C8H12IN3 (P-1): calculated and measured properties

Volume. Calculations give 10.83 Å³/atom with r2SCAN+rVV10. Measurements give 11.36 Å³/atom (140 K, diffraction) and 11.38 Å³/atom (143 K, diffraction).